DFT results

Within rev-vdW-DF2, CO2 phase I (at a pressure of 2 GPa) is found to have a calculated bandgap of 6.80 eV.
Within GGA-PBEsol, Sr2BiSbO6 (R-3) (at a pressure of 8 GPa) is found to have a calculated bandgap of 2.37 eV.
Within r²SCAN, SnO2 (Fd-3m) (applied [110]–[001] shear of +1.5%) is found to have a calculated bandgap of 2.54 eV. In the lab, unstrained SnO2 (rutile, P42/mnm) shows a band gap of 3.8 eV (powder, UV-vis-NIR diffuse reflectance).
ordered TaMo0.5W0.5SiC3 (Cm) (+2.4% equibiaxial strain in (001), other strain components zero) was studied in vdW-DF3-opt2, where its calculated bandgap equals 0.00 eV.
InB4N2As3 (R3m) was studied in GGA-PBEsol, where its calculated bandgap equals 0.00 eV.
ordered In0.4Ga0.6P (Imm2) (+0.8% (100) biaxial strain) was studied in HSE, where its calculated bandgap equals 1.77 eV. Measurements on In0.4Ga0.6P (alloy, F-43m) find an optical gap of 1.85 eV (continuous film 3-3.5 nm thick on GaP(111), made by In ion implantation and annealing, optical absorption edge extrapolation).
Within LDA, C8H6I4 (P-1) (at 4.5 GPa) is found to have a calculated bandgap of 1.76 eV.
Within sX-LDA, Sn2Ge5S7 (R-3m) is found to have a calculated bandgap of 0.00 eV.
ordered HgGa1.5Al0.5In (Immm) was studied in GGA-PBEsol, where its calculated bandgap equals 0.00 eV.
Within GW (G0W0 from PBEsol), K2MgCl2I2 (I4/mmm) (at 1 GPa) is found to have a calculated bandgap of 6.06 eV.
Within LAK, Co (Pm-3n) is found to have a calculated bandgap of 0.00 eV. In the lab, Co (phase not stated) shows a band gap of 0 eV (a metal, no gap).
CaMg5ZnCu (C2/m) was studied in r²SCAN, where its calculated bandgap equals 0.00 eV.
ScAl6BSb8 (P3m1) was studied in HISS+SOC (remark: doubtful: so small a gap may close between the k-points), where its calculated bandgap equals 0.03 eV.
Within WC, FrKAlAgCl6 (F-43m) is found to have a calculated bandgap of 2.17 eV.
Within SCAN, Ca2MnI6 (R-3) is found to have a calculated bandgap of 2.92 eV.
monoclinic ZnWO4 (at a pressure of 5 GPa) was studied in HSE, where its calculated bandgap equals 4.46 eV.
Within LDA, SbSe2 (Pa-3) is found to have a calculated bandgap of 0.00 eV.
BaMg2LaFe (P4/mmm) (+2% equibiaxial strain in (001), other strain components zero) was studied in GGA-PBEsol, where its calculated bandgap equals 0.00 eV.
Hf2SnS4Se2 (P3m1) (+1.5% biaxial strain in the (0001) plane) was studied in r²SCANh, where its calculated bandgap equals 1.54 eV.
Within LDA, Rh2CoAl3 (P4/mmm) is found to have a calculated bandgap of 0.00 eV.
Ca6Sc2O (Fm-3m) was studied in r²SCAN, where its calculated bandgap equals 0.00 eV.
Ge2HfSiO8 (Pmmm) (lattice fixed to that of Ge2TiSiO8) was studied in GGA-PBEsol (remark: doubtful: two programs disagree under PBEsol), where its calculated bandgap equals 1.81 eV.
Ba2CeSnO6 (Fm-3m) was studied in AM05+U, where its calculated bandgap equals 2.41 eV.
Within HSE, BaMgAu (P4/nmm) is found to have a calculated bandgap of 0.00 eV.
Within HSE, SrMg2Te3 (P-3m1) is found to have a calculated bandgap of 1.74 eV.
rutile GeO2 (P42/mnm) was studied in GW (G0W0 from PBE), where its calculated bandgap equals 3.26 eV. Experimentally, GeO2 (P42/mnm) has a band gap of 4.68 eV (rutile, 10 K, optical absorption).
PtNi (R-3m) (opposite spins on successive (0001) layers) was studied in r²SCAN, where its calculated bandgap equals 0.00 eV. When Pt0.5Ni0.5 (alloy, disordered fcc, Fm-3m) is measured, the band gap is 0 eV (a metal, no gap).
ZrTi2MoN4 (R3m) was studied in LDA, where its calculated bandgap equals 0.00 eV.
MnSn2 (I4/mcm) (+2.4% uniaxial strain along [001], other dimensions held) was studied in v2-sregTM, where its calculated bandgap equals 0.00 eV.
Within HSE, Ir2PtPd (P4/mmm) is found to have a calculated bandgap of 0.00 eV.
Within r²SCAN, Zr5Ru4In (P4/mmm) (-1.2% axial strain in the [100] direction) is found to have a calculated bandgap of 0.00 eV.
Within LDA, SiS2 (Pa-3) is found to have a calculated bandgap of 0.00 eV.